MnCO3 [P2/c, no. 13], spins up-up-down by SCAN0 => total magnetic moment per atom 0.33 Bohr magnetons per atom
CaZn2O3 [P3m1], at 6 GPa by GW (G0W0 from PBE) => calculated minimum vertical band gap 2.477 eV
Fe3Ni5 [P4/mmm, no. 123], at 6 GPa by mBEEF => total magnetic moment per atom 1.47 Bohr magnetons per atom
Cu4Al [R-3m, no. 166], +3.6% shear strain between [0001] and [11-20] by DFT (PBEsol) => electronic DOS in a window of about ±0.2 eV centered on the Fermi energy 0.324 states/eV per atom, elastic strain energy 2.563 meV atom⁻¹, τ 1.886 GPa
Ge4SSeTe2 [P-4m2, no. 115] by WC => electronic DOS in a window of about ±0.2 eV centered on the Fermi energy 0.316 states/eV per atom
Ca2Rh3Zn [R-3m, no. 166] by DFT (PBEsol) => electronic DOS in a window of about ±0.2 eV centered on the Fermi energy 0.897 states/eV per atom
InTe-II, +2% uniaxial strain along [110] by PET-MAD-S 1.6 (machine-learned potential) => V/N 30.5 Å^3/atom; vs experimental value: unstrained InTe (Fm-3m): volume = 29.22 Å³/atom (diffraction)
LiCN [Pmmn] by DFT (PBEsol) => E_f -0.18 eV atom⁻¹; vs experimental value: LiCN (Pnma): formation enthalpy = -121 kJ/mol
Mo15Sn2Se19 [R-3c] by r2SCAN meta-GGA (remark: without LO-TO splitting) => highest optical phonon frequency at Γ 312 1/cm
HfTiRh6In4 [Amm2, no. 38] by r2SCAN meta-GGA => V/N 16.3 Å^3/atom
AlGa3O6 [R3], +1% biaxial strain in the (0001) plane by CHGNet 0.3.0 (machine-learned potential) => elastic strain energy 2.429 meV atom⁻¹, mean in-plane normal stress in the tension-positive convention 3.909 GPa
VCo4Al3 [P4/mmm, no. 123] by WC => electronic DOS in a window of about ±0.2 eV centered on the Fermi energy 0.674 states/eV per atom, spin polarization around the Fermi energy 50.74 %, maximum site-projected spin moment 0.674 Bohr magnetons
In5GaAl2N2P6 [Cm, no. 8] by r2SCAN meta-GGA => shortest In–neighbor distance in the first coordination shell 2.168 angstrom, maximum distance from In to its first-shell neighbors 2.567 angstrom
rhombohedral Al4C3 [R-3m, no. 166], +3.6% shear strain between [1-100] and [11-20] by LC-ωPBE => calculated Eg 6.97 eV; vs experimental value: unstrained Al4C3 (R-3m): band gap = 2.0 eV (approximate value)
UIrGa5 [P4/mmm, no. 123], +0.5% uniaxial strain along [100] by HSE06 hybrid DFT => V/N 17.8 Å^3/atom; vs experimental value: unstrained UIrGa5 (P4/mmm): volume = 17.96 Å³/atom (diffraction)
Cd2Sn2AsSb3 [C2, no. 5] by SG4 => V/N 32.5 Å^3/atom
V5MoSi2 [P-4m2, no. 115] by DFT (PBEsol) => E_f -0.52 eV atom⁻¹
Sr2AuSb [Fm-3m, no. 225] by r2SCAN meta-GGA => V/N 30.7 Å^3/atom
Ti4Ru5Al [P4/mmm, no. 123] by PET-OMat-S (machine-learned potential) => wavenumber of the lowest-lying optical phonon at the Brillouin zone centre (negative if imaginary) 69.42 1/cm
VCo5Ga6 [Immm, no. 71], +1% biaxial strain in the (010) plane by PBEsol+DMFT => largest local d moment surviving at long times in the paramagnet 1.838 Bohr magnetons, largest instantaneous d-electron local moment 2.497 Bohr magnetons
YCu2Al3 [P6/mmm] by PET-OMat-S (machine-learned potential) => bulk modulus K 94 GPa
Pd6In2SnSb [P-6m2] by r2SCAN meta-GGA => V/N 18.9 Å^3/atom
Al2SeS [P2/m, no. 10] by GW (G0W0 from r2SCAN) => calculated minimum vertical band gap 2.976 eV
Zn2SSe [Cm, no. 8], -0.5% uniaxial strain along [100] by DFT (PBEsol) => V/N 20.8 Å^3/atom